First-principles data

crystal, symmetry, system, lab value, method, remark, result
MgGaSiN3, Cc, under biaxial strain of -1% in the (001) plane, -, r2SCAN meta-GGA, -, electron band mass 0.32 m₀
CaNbVO6, Cm, shear strain of +4.5% between the [010] and [100] directions, -, TASK, doubtful, electron band mass 2.65 m₀
Ga3Al4P6Sb, R3m, using the Ga3Al4P6As cell parameters, -, GGA-PBEsol, -, electronic DOS in a window of about ±0.4 eV centered on the Fermi energy 0.069 states/eV per atom
Pd2Ni3In3, P-62m, -, -, MACE-MPA-0 (machine-learned potential), -, elastic constant C11 88.87 GPa; elastic constant C12 142.7 GPa; elastic constant C13 94.13 GPa; elastic constant C33 93.04 GPa; elastic constant C44 48.34 GPa
ScHf2NbO8, I-4m2, using the AlHf2NbO8 cell parameters, -, r2SCAN meta-GGA, -, directional harmonic mean hole mass ⟨1/m_h*⟩⁻¹ 2.925 m₀
Ba2BiI, R-3m, -, -, evGW0@r2SCAN, -, theoretical direct band gap 1.950 eV
Nb2Co7, C2/m, -0.8% biaxial strain in the (100) plane, "Nb2Co7 (C2/m): a = 4.587, b = 8.151, c = 6.222 Å (synchrotron powder X-ray diffraction, on the paper's own axes)", GGA-PBEsol, -, a-axis length 4.536 Å; length of lattice vector b 7.896 Å; c lattice constant 6.022 Å; density ρ 9.572 g/cc; nearest-neighbor distance averaged over all atoms 2.374 Å; minimum distance from Co to its nearest neighbors 2.268 Å
K5Br4I, C2/m, -, -, GGA-PBEsol, doubtful, directional harmonic mean hole mass ⟨1/m_h*⟩⁻¹ 1.523 m₀